Q: What does PET-MAD-S 1.6 (machine-learned potential) give for Ga8P3As3Sb2 in Pm (+1.8% shear strain between [001] and [010])?
A: The total energy per atom referenced to zero strain is 0.710 meV per atom and the shear stress is 0.566 GPa.

Experiment gives unstrained AgBr (NaCl type, Fm-3m) a zone-centre TO phonon of 79 cm⁻¹.
Q: What does PBEsol give for AgBr in Fm-3m (on the lattice of AgCl) (remark: without LO-TO splitting)?
A: The highest optical phonon frequency at Γ is 131 cm⁻¹.

Q: What does PBE give for Mg4GeSiO8 in P3m1?
A: The calculated min. direct gap is 3.807 eV.

Q: What does GW (G₀W₀@PBE) give for Al4P3As in Amm2 (lattice parameters set to Ga4P3As values)?
A: The calculated band-gap energy is 2.1 eV.

Task: estimate the PET-OMat-S (machine-learned potential) result for ZrTiTaN3 in P3m1.
Answer: softest optical mode frequency at q = 0 (negative if unstable) 111.3 cm⁻¹

Q: What does rSCAN give for TaWS2Se2 in P3m1?
A: The density of electronic states g(E) within roughly 0.2 eV on either side of the Fermi level is 0.409 states/eV per atom.

Task: estimate the LDA result for MoVS2Se2 in P3m1 (remark: doubtful: it includes the strain energy of another functional's geometry).
Answer: formation energy from the elements -0.9 eV atom⁻¹

Task: estimate the PBE result for PtPd2NiSi4 in Pm (-1% equibiaxial strain in (001)).
Answer: volume 14 Å^3/atom

Task: estimate the PBEsol result for LiAu6Cd in P4/mmm.
Answer: formation energy from the elements -0.2 eV atom⁻¹

Task: estimate the r²SCAN result for SnSb2Se2Te2 in R-3m.
Answer: formation energy from the elements -0.1 eV atom⁻¹

Task: estimate the PBE result for PbCdS2 in R3m.
Answer: unit cell dimension a 4.244 Å, lattice constant c 23.54 Å, crystallographic density Dx 5.206 g/cm^3 and average distance from each atom to its closest neighbor 2.638 Å

Measurements on unstrained ZnS (8H, P63mc) find a band gap of 3.83 eV.
Q: What does PBEsol+D3 give for 8H-ZnS (+1% (10-10) biaxial strain, out-of-plane dimension fixed)?
A: The calculated band-gap energy is 2.3 eV.

Q: What does vdW-DF-cx give for Nb2RuNiSi2 in R-3m?
A: The volume is 16 Å^3/atom.

Q: What does PBE give for Pd3Mg in I4/mmm (on the lattice of Pd3Tl)?
A: The density of electronic states g(E) within roughly 0.2 eV on either side of the Fermi level is 0.968 states/eV per atom.

Task: estimate the SevenNet-l3i5 (machine-learned potential) result for CuAu-type InGaP2.
Answer: volume 24 Å^3/atom

When Au (Fm-3m) is measured, the volume is 16.96 Å³/atom (diffraction).
Task: estimate the MS2 result for Au in Im-3m.
Answer: volume 17 Å^3/atom